{"formula": "Ga6PAs5", "sg": "P3m1", "xc": "PBEsol", "a [angstrom]": 3.975, "lattice constant c [angstrom]": 19.47}
{"formula": "2H-molybdenum disulfide", "sg": "P6_3/mmc", "case": "arsenic substitutional on sulfur (AsS), doped with 6.25% arsenic", "xc": "PBE+D3(BJ)", "a [angstrom]": 3.164, "lattice constant c [angstrom]": 11.90, "mean distance between the dopant and its 3 nearest neighbours [angstrom]": 2.526, "lattice volume change on a per-atom basis [%]": -0.435}
{"formula": "CaCuP", "sg": "P6_3/mmc", "xc": "r²SCAN", "a [angstrom]": 4.013, "lattice constant c [angstrom]": 7.904, "experiment": "a = 4.056, c = 7.805 Å (powder XRD)"}
{"formula": "VPBr", "sg": "P6_3mc", "case": "chlorine substitutional on bromine (Cl_{Br}), substitution level 1/8", "xc": "PBE+D3(BJ)", "a [angstrom]": 3.261, "lattice constant c [angstrom]": 11.73, "mean distance between the dopant and its 3 nearest neighbours [angstrom]": 2.433, "lattice volume change on a per-atom basis [%]": -0.884}
{"formula": "CaBi2O4", "sg": "Imma", "case": "silicon substitutional on bismuth (SiBi) (4-fold site), substitution level 1/8", "xc": "r²SCAN", "a [angstrom]": 6.606, "unit-cell parameter b [angstrom]": 7.110, "lattice constant c [angstrom]": 9.653, "mean distance between the dopant and its 4 nearest neighbours [angstrom]": 1.677, "lattice volume change on a per-atom basis [%]": -5.025}
{"formula": "Zn3S2Se", "sg": "Imm2", "xc": "r²SCAN", "a [angstrom]": 3.875, "unit-cell parameter b [angstrom]": 11.63, "lattice constant c [angstrom]": 5.473, "mass density [g/cm³]": 4.568, "mean nearest-neighbour distance [angstrom]": 2.349, "closest atom–atom distance [angstrom]": 2.332}
{"formula": "thortveitite-type yttrium disilicate", "case": "gallium substitutional on silicon (GaSi), doped with 16.7% gallium", "xc": "PBE", "a [angstrom]": 6.888, "unit-cell parameter b [angstrom]": 9.190, "lattice constant c [angstrom]": 4.861, "mean distance between the dopant and its 4 nearest neighbours [angstrom]": 1.837, "lattice volume change on a per-atom basis [%]": 2.509}
{"formula": "Zr4C3N", "sg": "R-3m", "case": "oxygen substitutional on nitrogen (ON), substitution level 1/4", "xc": "PBEsol", "a [angstrom]": 3.291, "lattice constant c [angstrom]": 32.12, "mean distance between the dopant and its 6 nearest neighbours [angstrom]": 2.375, "lattice volume change on a per-atom basis [%]": 0.100}
{"formula": "rocksalt lead telluride", "sg": "Fm-3m", "case": "bismuth substitutional on lead (BiPb), substitution level 1/16", "xc": "PBE", "a [angstrom]": 6.564, "mean distance between the dopant and its 6 nearest neighbours [angstrom]": 3.222, "lattice volume change on a per-atom basis [%]": -0.248}
{"formula": "GeTi2O6", "sg": "C2", "xc": "PBEsol", "a [angstrom]": 9.250, "unit-cell parameter b [angstrom]": 5.599, "lattice constant c [angstrom]": 5.951, "mass density [g/cm³]": 2.851, "mean nearest-neighbour distance [angstrom]": 1.771, "β (conventional cell) [deg]": 92.43}
{"formula": "IrSn", "sg": "P-3m1", "xc": "PBE", "a [angstrom]": 4.035, "lattice constant c [angstrom]": 5.656}
{"formula": "Al4P3As", "sg": "R3m", "case": "sulfur substitutional on arsenic (SAs), substitution level 1/4", "xc": "PBEsol", "a [angstrom]": 3.892, "lattice constant c [angstrom]": 38.14, "mean distance between the dopant and its 4 nearest neighbours [angstrom]": 2.441, "lattice volume change on a per-atom basis [%]": -1.234}
{"formula": "Ti3Al5", "sg": "Pmmm", "xc": "PBEsol", "a [angstrom]": 3.886, "unit-cell parameter b [angstrom]": 3.999, "lattice constant c [angstrom]": 8.052}
{"formula": "α-cobalt", "sg": "P6_3/mmc", "xc": "PBEsol", "a [angstrom]": 2.453, "lattice constant c [angstrom]": 3.962, "mass density [g/cm³]": 9.483, "mean nearest-neighbour distance [angstrom]": 2.435, "closest atom–atom distance [angstrom]": 2.435, "experiment": "a = 2.502, c = 4.059 Å (α, hcp), density = 8.9 g/cm³ (α, hexagonal)"}
{"formula": "InGaSSe", "sg": "R3m", "xc": "PBE+D3(BJ)", "a [angstrom]": 3.801, "lattice constant c [angstrom]": 24.07}
{"formula": "WTi5C6", "sg": "P-1", "case": "boron substitutional on carbon (BC) (next to 4 Ti and 2 W), substitution level 1/18", "xc": "LDA", "a [angstrom]": 3.023, "unit-cell parameter b [angstrom]": 6.053, "lattice constant c [angstrom]": 6.747, "mean distance between the dopant and its 6 nearest neighbours [angstrom]": 2.172, "lattice volume change on a per-atom basis [%]": 0.541}